At the PET-OMat-S (machine-learned potential) level, TiVRu2Si4 (#123) shows a lowest optical phonon at the zone centre (negative if imaginary) of 56.47 cm⁻¹.
At the PET-OMat-S (machine-learned potential) level, Al5PN2Sb2 (#44) shows a lowest optical phonon at the zone centre (negative if imaginary) of 59.03 cm⁻¹.
According to rVV10, RuNiMgGa (#216) has a lowest optical phonon at the zone centre (negative if imaginary) of 177.1 cm⁻¹.
At the GFN1-xTB (tight binding) level, SnSi5 (#12) shows a lowest optical phonon at the zone centre (negative if imaginary) of 46.86 cm⁻¹.
According to HSE06, AgCuAsO4 (#82) (remark: doubtful: it relaxed to a cell whose proportions differ from the given one's by over 8%) has a lowest optical phonon at the zone centre (negative if imaginary) of 65.64 cm⁻¹.
At the r²SCAN+rVV10 level, Ti6TeSe3 (#38) shows a lowest optical phonon at the zone centre (negative if imaginary) of 77.63 cm⁻¹.
According to HSE06, Ba2RuAlO6 (#225) ([110], [001] shear strain component = +4.5%) (remark: not the ground state) has a lowest optical phonon at the zone centre (negative if imaginary) of 132.0 cm⁻¹.
According to r2SCAN, Ca2MgAsSb (Cmc21) has a lowest optical phonon at the zone centre (negative if imaginary) of 65.45 cm⁻¹, a mean electronic relative permittivity of 8.378 and a long-wavelength refractive index (mean over directions) of 2.894.
At the r2SCAN level, In5NAs4 (#44) shows a lowest optical phonon at the zone centre (negative if imaginary) of 44.71 cm⁻¹.
According to PBEsol, ScInN2 (#166) (under 2 GPa) has a lowest optical phonon at the zone centre (negative if imaginary) of 137.5 cm⁻¹, a mean lattice thermal conductivity at 300 K of 13.16 W/(m K), a lattice thermal conductivity across the c axis at 300 K of 13.75 W/(m K), a lattice thermal conductivity along the c axis at 300 K of 11.97 W/(m K) and a mean lattice thermal conductivity at 300 K with a single isotope of each element of 13.17 W/(m K).
According to PBEsol, BaCdOPo (#186) ((10-10) plane strained biaxially by +1.5%) has a lowest optical phonon at the zone centre (negative if imaginary) of 26.13 cm⁻¹.
According to r2SCAN, ScIr2Ga2 (#139) (at the lattice parameters of LaIr2Ga2) has a lowest optical phonon at the zone centre (negative if imaginary) of -81.43 cm⁻¹.
At the r2SCAN level, CdGa2S4 (P-42m) shows a lowest optical phonon at the zone centre (negative if imaginary) of 71.60 cm⁻¹, a mean electronic relative permittivity of 5.351, a long-wavelength refractive index (mean over directions) of 2.313 and a birefringence (extraordinary less ordinary index) of -0.038. As measured, CdGa2S4 (I-4) has a refractive index of 2.3 (in the basal plane). As measured, CdGa2S4 (I-4) has an electronic permittivity of 6.2 (along c, 300 K).
According to PBEsol, BaAgAuF6 (#5) ([001], [010] shear strain component = +6.75%) has a lowest optical phonon at the zone centre (negative if imaginary) of 46.53 cm⁻¹.
According to r2SCAN, MgLaAgP2 (#156) (at the lattice parameters of MgLaAuP2) has a lowest optical phonon at the zone centre (negative if imaginary) of 90.84 cm⁻¹.
At the WC level, rubidium hexafluoridobromate(V) (#166) ((10-10) plane strained biaxially by -1.5%) shows a lowest optical phonon at the zone centre (negative if imaginary) of -37.90 cm⁻¹.
According to r2SCAN, anti-NiAs-type niobium(III) nitride has a lowest optical phonon at the zone centre (negative if imaginary) of 175.1 cm⁻¹.
According to r2SCAN, RbAuF6 (#166) has a lowest optical phonon at the zone centre (negative if imaginary) of -46.55 cm⁻¹, a mean electronic relative permittivity of 2.378, a long-wavelength refractive index (mean over directions) of 1.542 and a birefringence (extraordinary less ordinary index) of 0.039.
At the r2SCAN level, Ga2AlP2As (I-4m2) (at 2 GPa) shows a lowest optical phonon at the zone centre (negative if imaginary) of 90.42 cm⁻¹, a mean lattice thermal conductivity at 300 K of 35.34 W/(m K), a lattice thermal conductivity across the c axis at 300 K of 39.25 W/(m K) and a mean lattice thermal conductivity at 300 K with a single isotope of each element of 35.98 W/(m K).
At the PBEsol level, zinc orthosilicate-II shows a lowest optical phonon at the zone centre (negative if imaginary) of 101.9 cm⁻¹, a mean lattice thermal conductivity at 300 K of 9.659 W/(m K), a lattice thermal conductivity across the c axis at 300 K of 9.392 W/(m K), a lattice thermal conductivity along the c axis at 300 K of 10.19 W/(m K) and a mean lattice thermal conductivity at 300 K with a single isotope of each element of 9.887 W/(m K).
According to LDA, CBrN (#59) (under 4 GPa) has a lowest optical phonon at the zone centre (negative if imaginary) of 97.72 cm⁻¹.
According to SevenNet-0 (machine-learned potential), PdAgNiSn2 (P3m1) has a lowest optical phonon at the zone centre (negative if imaginary) of 42.87 cm⁻¹.
At the HSE03+SOC level, ZnPtAs (#216) shows a lowest optical phonon at the zone centre (negative if imaginary) of 129.6 cm⁻¹.
According to PBEsol, CuPdAs (#129) has a lowest optical phonon at the zone centre (negative if imaginary) of 52.85 cm⁻¹.